First-principles data

| Compound | Symmetry | System | measured | Method | Result |
|---|---|---|---|---|---|
| alpha-copper(I) tetrachloroaluminate | - | - | a = 5.441, c = 10.113 Å (single crystal, single-crystal X-ray diffraction) | DFT-PBEsol | cell parameter a 5.408 Å; unit-cell edge length c 9.872 Å; ρ_calc 2.672 g/cm^3; mean distance to the closest neighbouring atom 2.181 Å |
| hcp Co | P63/mmc | +0.8% biaxial strain in the (0001) plane | unstrained Co (hcp, P63/mmc): a = 2.507, c = 4.07 Å (298 K, average of several determinations); unstrained Co (hexagonal, P63/mmc): density = 8.8 g/cm³ (293 K) | DFT-PBEsol | cell parameter a 2.474 Å; unit-cell edge length c 3.954 Å; ρ_calc 9.337 g/cm^3; mean distance to the closest neighbouring atom 2.439 Å; shortest bond length from Co to its first coordination sphere 2.439 Å; maximum distance from Co to its first-shell neighbors 2.474 Å |
| InAlO3 | R32 | - | - | DFT-PBEsol | cell parameter a 5.188 Å; unit-cell edge length c 13.59 Å; ρ_calc 5.969 g/cm^3; mean distance to the closest neighbouring atom 1.971 Å |
| Fe2Ni | P-3m1 | - | - | DFT-PBE | cell parameter a 2.522 Å; unit-cell edge length c 6.272 Å; ρ_calc 8.192 g/cm^3; mean distance to the closest neighbouring atom 2.521 Å; shortest bond length from Ni to its first coordination sphere 2.521 Å; maximum distance from Ni to its first-shell neighbors 2.522 Å |
| SnMoSe4 | P3m1 | pressure: 4 GPa | - | rev-vdW-DF2 | cell parameter a 3.565 Å; unit-cell edge length c 11.70 Å; ρ_calc 6.841 g/cm^3; mean distance to the closest neighbouring atom 2.619 Å |
| RbScO2 | P6_3/mmc | - | a = 3.25, c = 12.79 Å (β, X-ray diffraction) | DFT-PBE | cell parameter a 3.285 Å; unit-cell edge length c 12.88 Å; ρ_calc 4.481 g/cm^3; mean distance to the closest neighbouring atom 2.352 Å; shortest bond length from O to its first coordination sphere 2.183 Å; maximum distance from O to its first-shell neighbors 2.183 Å |
| L12 scandium trialuminide | Pm-3m | - | a = 4.1 Å (Cu3Au type), density = 3.032 g/cm³ (X-ray density) | DFT-PBE | cell parameter a 4.105 Å; ρ_calc 3.022 g/cm^3; mean distance to the closest neighbouring atom 2.903 Å |
| Sr3CrN3 | P63/m | +2% uniaxial strain along [1-100] | unstrained Sr3CrN3 (P63/m): a = 7.724, c = 5.249 Å (single crystal, single-crystal X-ray diffraction) | DFT-PBE | cell parameter a 7.940 Å; unit-cell edge length c 5.209 Å; ρ_calc 4.209 g/cm^3; mean distance to the closest neighbouring atom 2.127 Å; shortest bond length from Cr to its first coordination sphere 1.724 Å; maximum distance from Cr to its first-shell neighbors 1.728 Å |
| InGaO3 | R32 | - | - | DFT-PBEsol | cell parameter a 5.284 Å; unit-cell edge length c 13.92 Å; ρ_calc 6.886 g/cm^3; mean distance to the closest neighbouring atom 2.031 Å; shortest bond length from In to its first coordination sphere 2.091 Å; maximum distance from In to its first-shell neighbors 2.276 Å |
| Ti6Co16Ge7 | Fm-3m | - | - | DFT-PBE | cell parameter a 11.31 Å |
| MnFeNi2 | Imm2 | (001) in-plane biaxial strain of +0.5% | - | DFT-PBEsol | cell parameter a 3.504 Å; b lattice parameter 3.504 Å; unit-cell edge length c 6.957 Å; ρ_calc 8.870 g/cm^3; mean distance to the closest neighbouring atom 2.449 Å; shortest bond length from Mn to its first coordination sphere 2.443 Å |
| TiSi (titanium monosilicide) | Cmmm | - | TiSi (yeite, FeB type, Pnma): density = 4.24 g/cm³ (single crystal, calculated from EBSD cell and empirical formula) | DFT-PBEsol | cell parameter a 3.621 Å; b lattice parameter 4.112 Å; unit-cell edge length c 3.791 Å; ρ_calc 4.469 g/cm^3; mean distance to the closest neighbouring atom 2.621 Å; shortest bond length from Ti to its first coordination sphere 2.621 Å |
| YGa4BN6 | P3m1 | - | - | DFT-PBEsol | cell parameter a 3.180 Å; unit-cell edge length c 15.66 Å; ρ_calc 5.604 g/cm^3; mean distance to the closest neighbouring atom 1.877 Å |
| InGaP2 | P3m1 | +1.5% biaxial strain in the (0001) plane | - | DFT-PBE | cell parameter a 4.102 Å; unit-cell edge length c 13.28 Å; ρ_calc 4.231 g/cm^3; mean distance to the closest neighbouring atom 2.463 Å; shortest bond length from In to its first coordination sphere 2.542 Å; maximum distance from In to its first-shell neighbors 2.585 Å |
| jadeite (NaAlSi2O6) | - | (001) in-plane biaxial strain of +0.75% | NaAlSi2O6 (C2/c): a = 9.428, b = 8.565, c = 5.226 Å (single crystal, single-crystal X-ray diffraction, on the paper's own axes); unstrained NaAlSi2O6 (jadeite, C2/c): density = 3.33 g/cm³ (298 K) | DFT-r2SCAN | cell parameter a 9.498 Å; b lattice parameter 8.620 Å; unit-cell edge length c 5.224 Å; ρ_calc 3.303 g/cm^3; mean distance to the closest neighbouring atom 1.717 Å; shortest bond length from Si to its first coordination sphere 1.599 Å |
| W2MoO9 | Cmmm | -0.75% uniaxial strain parallel to [010] | - | DFT-PBEsol | cell parameter a 7.420 Å; b lattice parameter 12.70 Å; unit-cell edge length c 3.804 Å; ρ_calc 5.629 g/cm^3; mean distance to the closest neighbouring atom 1.898 Å; shortest bond length from W to its first coordination sphere 1.899 Å |
| Co4B3 | C2/c | pressure: 5 GPa | - | DFT-PBEsol | cell parameter a 6.215 Å; b lattice parameter 4.819 Å; unit-cell edge length c 7.513 Å; ρ_calc 8.056 g/cm^3; mean distance to the closest neighbouring atom 1.935 Å; shortest bond length from Co to its first coordination sphere 1.966 Å |
| MnFeC2O6 | R-3 | - | - | DFT-PBE | cell parameter a 4.772 Å; unit-cell edge length c 15.62 Å; ρ_calc 3.734 g/cm^3; mean distance to the closest neighbouring atom 1.474 Å |
| SrPbSn2O6 | P4/mmm | - | - | DFT-PBE | cell parameter a 4.116 Å; unit-cell edge length c 8.233 Å; ρ_calc 7.479 g/cm^3; mean distance to the closest neighbouring atom 2.225 Å |
| ZnBiF6 | R-3 | - | - | DFT-PBEsol | cell parameter a 5.589 Å; unit-cell edge length c 14.35 Å; ρ_calc 4.986 g/cm^3; mean distance to the closest neighbouring atom 2.012 Å; shortest bond length from F to its first coordination sphere 1.993 Å; maximum distance from F to its first-shell neighbors 2.152 Å |
| rhombohedral antimony | - | - | a = 4.307, c = 11.273 Å (rhombohedral, hexagonal axes), density = 6.684 g/cm³ (hexagonal, 298 K) | DFT-PBE | cell parameter a 4.368 Å; ρ_calc 6.410 g/cm^3; mean distance to the closest neighbouring atom 2.945 Å; shortest bond length from Sb to its first coordination sphere 2.945 Å; maximum distance from Sb to its first-shell neighbors 2.945 Å |
| InGa2P3 | R3 | pressure: 1.5 GPa | - | DFT-PBE | cell parameter a 6.859 Å; unit-cell edge length c 19.59 Å; ρ_calc 4.335 g/cm^3; mean distance to the closest neighbouring atom 2.397 Å; shortest bond length from Ga to its first coordination sphere 2.344 Å; maximum distance from Ga to its first-shell neighbors 2.424 Å |
| Ta2Nb2AsP3 | Cm | +1.2% biaxial strain in the (010) plane | - | DFT-PBEsol | cell parameter a 11.98 Å; b lattice parameter 3.304 Å; unit-cell edge length c 6.790 Å; ρ_calc 9.219 g/cm^3; mean distance to the closest neighbouring atom 2.533 Å; shortest bond length from Nb to its first coordination sphere 2.530 Å |
| NbCoP | Pnma | - | - | DFT-PBE | cell parameter a 6.142 Å; b lattice parameter 3.607 Å; unit-cell edge length c 6.975 Å |